[DFT-LDA] MnZn3 [P4/mmm]: density of states within about 0.4 eV of the Fermi level = 0.395 states/eV per atom, largest spin moment on one atom = 2.892 μB; vs measured: MnZn3 (α): ordered moment 2.5 μB (for Mn, neutron diffraction)
[DFT (PBE)] Sm2V17C3 [R-3m]: volume = 14.4 Å³ per atom
[r2SCAN meta-GGA] Ca3Cd8 [Im-3m]: volume = 25.4 Å³ per atom
[SCAN] antiperovskite Mn3AlN (remark: doubtful): volume = 12.0 Å³ per atom
[DFT (PBE)] Li2AgAl3O6 [C2/m]: calculated band gap = 2.41 eV
[MACE-MPA-0 (machine-learned potential)] ordered Hf0.25Zr0.75S2 [R-3m]: volume = 18.5 Å³ per atom
[DFT (PBE)] ordered In0.5GaAl0.5O3 [Cm], [001]–[010] shear strain: +2.25%: electron effective mass = 0.25 electron masses
[DFT (PBE)] rubidium graphite [P6/mmm], under biaxial strain of -2% in the (0001) plane: volume = 13.8 Å³ per atom
[r²SCAN+rVV10] tungsten disulphide [P63/mmc], +4.5% strain applied along the [1-100] axis: volume = 18.6 Å³ per atom; vs measured: unstrained WS2 (P63/mmc): volume 17.68 Å³/atom (diffraction)
[DFT (PBEsol)] AlMoN2 [P-3m1], at 1.5 GPa: volume = 9.1 Å³ per atom
[GFN1-xTB (tight binding)] ordered AlAs0.75P0.25 [P3m1]: shear modulus (Hill average) = 30.08 GPa, Young's modulus (Hill average) = 78.65 GPa, elastic constant C11 = 111.7 GPa, elastic constant C12 = 53.05 GPa, elastic constant C13 = 36.49 GPa, elastic constant C33 = 136.5 GPa
[PBE+D3(BJ)] Sr3Fe2O5Br2 [I4/mmm], uniaxial [001] strain of +2.25%, laterally clamped: mean distance to the nearest neighbour = 2.311 Å, shortest distance from Sr to its first shell of neighbours = 2.542 Å, longest distance from Sr to its first shell of neighbours = 2.877 Å
[MACE-MPA-0+D3(BJ) (machine-learned potential)] BaMgHfTiO6 [F-43m]: formation energy = -3.10 eV per atom
[DFT (PBE)] HfZrGeO6 [P3m1] (remark: doubtful): electron effective mass = 1.12 electron masses
[r2SCAN meta-GGA] Ga4NPSb2 [R3m], at p = 1 GPa: density of states within about 0.2 eV of the Fermi level = 0.117 states/eV per atom
[DFT-LDA] BiSbTe3, atomically thin sheet: electron affinity = 4.54 eV
[GW (G₀W₀@PBEsol)] CO2 [P3121]: calculated band gap = 9.08 eV
[DFT (PBEsol)] EuTe [Fm-3m], +2% uniaxial strain along [111]: volume = 32.6 Å³ per atom; vs measured: unstrained EuTe (Fm-3m): volume 35.68 Å³/atom (diffraction)
[LAK] NiCo2Ge2 [P3m1]: density of states within about 0.2 eV of the Fermi level = 0.749 states/eV per atom
[DFT (PBEsol)] Cd3MgZn2O6 [P31m], +1% strain applied along the [11-20] axis: energy relative to the unstrained cell = 0.321 meV/atom, uniaxial stress, positive in tension = 0.762 GPa
[DFT (PBE)] B1 scandium mononitride, under biaxial strain of +3.6% in the (001) plane: density = 4.060 g/cm³, mean distance to the nearest neighbour = 2.213 Å, shortest distance from Sc to its first shell of neighbours = 2.213 Å, longest distance from Sc to its first shell of neighbours = 2.334 Å, strain normal to the (001) plane = -1.757 %; vs measured: unstrained ScN (cubic, Fm-3m): density 4.21 g/cm³ (theoretical density)
[GFN1-xTB (tight binding)] ordered Sn0.5Si1.5GeC [Cm], under biaxial strain of -0.5% in the (010) plane: calculated band gap = 0.00 eV
[DFT (PBEsol)] rubidium chloride [Pm-3m], +3.6% strain applied along the [110] axis (remark: without LO-TO splitting): highest zone-center phonon = 113 cm⁻¹; vs measured: RbCl (Fm-3m): highest zone-centre phonon 118 cm⁻¹ (film, far-infrared transmission)
[SevenNet-0 (machine-learned potential)] Li6CdTl5 [P3m1]: volume = 21.4 Å³ per atom